First-principles data

Q: What does MS2 give for B1 HfC (-1% biaxial strain in the (110) plane)?
A: The density of states within about 0.2 eV of the Fermi energy is 0.133 states/eV per atom.

Q: What does SCAN give for BiIn3Se2Te4 (space group Imm2) (remark: doubtful)?
A: The density of states within about 0.2 eV of the Fermi energy is 0.450 states/eV per atom.

Task: estimate the DFT (PBE) result for WCrSe4 (space group P-6m2).
Answer: hole effective mass (harmonic mean over directions) 1.444 mₑ

Q: What does DFT (PBE) give for SrMn9P5 (space group P63/mmc)?
A: The net magnetization is 0.6 μB/atom.

Task: estimate the DFT (PBEsol) result for ZrVMoSi6 (space group P2) (-0.8% biaxial strain in the (001) plane).
Answer: average volume per atom 14 A^3/atom

Q: What does PET-OMat-S (machine-learned potential) give for W3Ge2Si4 (space group Cm) (remark: without LO-TO splitting)?
A: The highest Γ-point phonon frequency is 392 cm⁻¹.

Task: estimate the revPBE result for In6GaSb7 (space group R3m) (+1.6% biaxial strain in the (0001) plane, other dimensions held) (remark: doubtful).
Answer: density of states within about 0.4 eV of the Fermi energy 0.051 states/eV per atom

Task: estimate the DFT (PBEsol) result for ordered Ti0.5Zr0.5O2 (space group R-3m).
Answer: computed minimum direct band gap 1.857 eV
When Ti0.5Zr0.5O2 (alloy, Pbcn) is measured, the band gap is 3.65 eV (diffuse reflectance at room temperature).

Q: What does DFT (PBEsol) give for MgSiP2 (space group Pna21) (remark: without LO-TO splitting)?
A: The highest Γ-point phonon frequency is 493 cm⁻¹.

Q: What does r2SCAN+rVV10 give for ordered Zr0.25Ti0.75Si2 (space group C222)?
A: The density of states within about 0.4 eV of the Fermi energy is 0.317 states/eV per atom.

Q: What does GLLB-SC give for matlockite-type BaFBr (space group P4/nmm)?
A: The computed minimum direct band gap is 8.313 eV.
When it is measured, the band gap is 8.3 eV (excitation spectrum threshold).

Task: estimate the LAK result for NiCu2 (space group Fm-3m).
Answer: average volume per atom 14 A^3/atom

Task: estimate the DFT (PBE) result for GaIn6P7 (space group R3m).
Answer: electron effective mass 0.09 mₑ

Task: estimate the PET-OMat-S (machine-learned potential) result for ordered GeSe0.5Te0.5 (space group P3m1) (+1.5% uniaxial strain along [11-20]).
Answer: average volume per atom 26 A^3/atom

Task: estimate the GFN1-xTB (tight binding) result for Si2CN4 (space group Aea2) (+3.6% biaxial strain in the (001) plane, other dimensions held).
Answer: total energy per atom referenced to zero strain 42.05 meV per atom and average in-plane stress (σxx + σyy)/2 (tensile > 0) 12.14 GPa

Q: What does PET-MAD-S 1.6 (machine-learned potential) give for ordered Sc0.5In0.5N (space group P4/mmm)?
A: The lowest optical phonon frequency at Γ (imaginary shown as negative) is 169.3 cm⁻¹.

Task: estimate the MACE-MPA-0 (machine-learned potential) result for ZrCoGe2Si2 (space group R3m) (remark: without LO-TO splitting).
Answer: highest Γ-point phonon frequency 383 cm⁻¹

Task: estimate the DFT (r2SCAN) result for SnGeBi2Te5 (space group R3m) (remark: doubtful: it includes the strain energy of another functional's geometry).
Answer: enthalpy of formation -0.2 eV/atom

Q: What does SevenNet-l3i5 (machine-learned potential) give for La2TiFeO6 (space group R-3) (+2% biaxial strain in the (0001) plane)?
A: The average volume per atom is 13 A^3/atom.

Q: What does DFT (PBE) give for TaNbO5 (space group P2/m) (+1.5% biaxial strain in the (001) plane)?
A: The lattice parameter along the a axis is 5.842 Å, the cell parameter along the b axis is 3.655 Å, the cell parameter along the c axis is 11.99 Å, the density is 4.592 g/cm^3, the mean nearest-neighbour (NN) spacing is 1.866 Å and the min. O–1NN distance is 1.808 Å.

Task: estimate the DFT (PBE) result for CuPt-ordered In0.5Ga0.5Sb (-1% uniaxial strain along [0001]).
Answer: lattice parameter along the a axis 4.555 Å, cell parameter along the c axis 22.09 Å, density 5.372 g/cm^3, mean nearest-neighbour (NN) spacing 2.733 Å, min. Sb–1NN distance 2.679 Å and longest Sb–X distance (X = first-shell neighbor) 2.852 Å

Task: estimate the DFT (r2SCAN) result for InTe (space group Fm-3m).
Answer: density of states within about 0.2 eV of the Fermi energy 0.473 states/eV per atom and mean Fermi velocity ⟨vF⟩ 9.563 10⁵ m/s

Task: estimate the DFT (PBEsol) result for Be3Cd2Zn2S7 (space group R3m) (on the lattice of Be3Cd2Zn2Se7).
Answer: mean nearest-neighbour (NN) spacing 2.311 Å and S-site bond distance averaged over the first neighbor shell 2.380 Å

Task: estimate the DFT (PBE) result for Ba2AgSi3 (space group Fddd) (-1.2% uniaxial strain along [001]).
Answer: longest Ba–X distance (X = first-shell neighbor) 3.594 Å and mean ε_trans 0.208 %